Computed values

crystal, symmetry, case, functional, remark, atomic volume [Å³/atom], observed
Pb2Sn2Se2TeS, No. 123, 2 + 2 superlattice, GGA-PBE, -, 29.7, -
PtCo2Pd, No. 12, -, SevenNet-0 (machine-learned potential), -, 13.5, -
MoWGe2Si2, C2/m, 2 + 2 superlattice, DFT-LDA, -, 13.9, -
MnZnSe2, No. 156, -, PET-OMat-S (machine-learned potential), -, 24.9, -
SnTiS2TeSe, No. 156, 1 + 1 superlattice, PBE+D3(BJ), -, 23.1, -
PbSnSSe, P4/mmm, -, DFT-LDA, -, 25.2, -
LaBaSi4, No. 191, -, GGA-PBEsol, -, 22.7, -
NiCoSi2Ge2, No. 166, 2 + 2 superlattice, MACE-MPA-0 (machine-learned potential), -, 14.4, -
AgCd, No. 187, 3 + 3 superlattice, PET-MAD-S 1.6 (machine-learned potential), -, 19.1, AgCd (Pm-3m): volume = 18.46 Å³/atom (diffraction)
MgCuSn, F-43m, -, PET-OMat-S (machine-learned potential), -, 20.2, volume = 20.09 Å³/atom (diffraction)
PtInNb6, No. 115, 2 + 2 superlattice, r²SCAN, -, 17.9, -
MgCdSSe, No. 156, -, MACE-MPA-0 (machine-learned potential), -, 26.7, -
PdIr, No. 123, 1 + 1 superlattice, r²SCAN, -, 14.5, -
tungsten trioxide (WO3), No. 221, -, LAK, -, 13.9, WO3 (P21/c): volume = 13.22 Å³/atom (diffraction)
Pd2SiGe, No. 14, 2 + 2 superlattice, GGA-PBE, -, 15.8, -
CdHgZn2Se2Te2, Pmm2, 2 + 2 superlattice, rev-vdW-DF2, -, 29.6, -
AlB2P2As, No. 119, -, GGA-PBEsol, -, 15.0, -
CdZnTe2, No. 156, 2 + 2 superlattice, MACE-MPA-0 (machine-learned potential), -, 33.2, -
PtIrW4Nb2, No. 6, -, r²SCAN, -, 16.1, -
CuPt-ordered Ga2SbAs, No. 160, -, PET-OMat-S (machine-learned potential), -, 26.9, -
wurtzite CdSe, P63mc, -, PET-OMAD-S+D3(BJ) (machine-learned potential), -, 27.3, volume = 28.05 Å³/atom (diffraction)
Sc2Ag4MgAl, P4/nmm, 2 + 2 superlattice, PET-OMAD-S (machine-learned potential), -, 17.8, -
NaAgSe, P4/nmm, -, GGA-PBE, -, 22.3, -
YCuZnP2, P3m1, -, PET-OMat-S (machine-learned potential), -, 17.9, -
Ga3PAsSb, Imm2, -, r²SCAN, -, 23.8, -
Ti4Si2PbGe, No. 47, 1 + 1 superlattice, DFT-LDA, doubtful: the cell's symmetry or starting geometry may have kept it from a lower structure, 15.7, -
Sn4SSeTe2, No. 6, -, DFT-LDA, -, 27.6, -
Nb2LiNaO6, No. 146, 2 + 2 superlattice, GGA-PBE, -, 11.7, -
α-CsSnI3, Pm-3m, -, BLYP, -, 54.5, "CsSnI3 (Pnma): volume = 43.59 Å³/atom (300 K, diffraction)"
silver (Ag), No. 225, -, MACE-MPA-0 (machine-learned potential), -, 18.0, volume = 16.87 Å³/atom (diffraction)
PbSnMn3V3, No. 156, 2 + 2 superlattice, PET-OMat-S (machine-learned potential), -, 14.8, -
In3GaTe2SeS, P3m1, 3 + 3 superlattice, r2SCAN+D3(BJ), -, 30.6, -